HfS2 (hafnium disulfide) [R-3m], +0.5% axial strain in the [0001] direction; GW (G₀W₀@r2SCAN); computed lowest direct band-gap energy E_dir: 3.373 eV
CsIF [I4/mmm], on the lattice of CsBrF; DD-r2SCANH; computed lowest direct band-gap energy E_dir: 4.770 eV
Cu2NaAgSe2 [P-3m1]; DFT-HSE06 (remark: doubtful); computed lowest direct band-gap energy E_dir: 0.643 eV
Sn2NaAgBr6 [R3], cell parameters taken from AgNaSn2Cl6; DFT-HSE06; computed lowest direct band-gap energy E_dir: 2.926 eV
wolframite-type scandium tantalate, +2% [100] uniaxial strain, lateral dimensions fixed; revPBE0+SOC; computed lowest direct band-gap energy E_dir: 6.516 eV
SiS2 [Pna21], +1.5% biaxial strain in the (001) plane; HISS; computed lowest direct band-gap energy E_dir: 4.936 eV; ΔE vs. the undeformed cell: 2.143 meV per atom; mean biaxial stress (tension positive): 1.006 GPa
Al2Se2S [Cm], cell parameters taken from Ga2Se2S; PBEsol+D3(BJ); computed lowest direct band-gap energy E_dir: 2.216 eV
NaInO2 (sodium indate) [P63/mmc]; AM05; computed lowest direct band-gap energy E_dir: 2.053 eV [lab value: NaInO2 (R-3m): band gap 3.9 eV (powder)]
GaVO4 (gallium vanadate) [Cmcm]; DFT (LDA); computed lowest direct band-gap energy E_dir: 3.195 eV
Zn2STe [P3m1], +3% [11-20] uniaxial strain, lateral dimensions fixed; DFT-HSE06; computed lowest direct band-gap energy E_dir: 1.220 eV; ΔE vs. the undeformed cell: 6.108 meV per atom; σ_uniaxial (tensile > 0): 2.599 GPa
KLuSe2 [P-3m1]; DD-r2SCANH; computed lowest direct band-gap energy E_dir: 4.127 eV
r-boron nitride; sX-LDA; computed lowest direct band-gap energy E_dir: 5.885 eV [lab value: BN (hexagonal (layered), P63/mmc): smallest direct gap 6.42 eV (film, 300 K, photocurrent excitation spectroscopy)]
Li2S [Pnma], -1.5% biaxial strain in the (100) plane; DD-r2SCANH; computed lowest direct band-gap energy E_dir: 6.203 eV
CaF2 (calcium fluoride) [Pnnm]; DFT-HSE06; computed lowest direct band-gap energy E_dir: 8.979 eV [lab value: CaF2 (Fm-3m): smallest direct gap 12.1 eV (far-UV reflectance)]
Ba4AsSe2Br [P2/m]; DFT-PBEsol; computed lowest direct band-gap energy E_dir: 0.346 eV
alpha-magnesium sulfate; MN15; computed lowest direct band-gap energy E_dir: 9.631 eV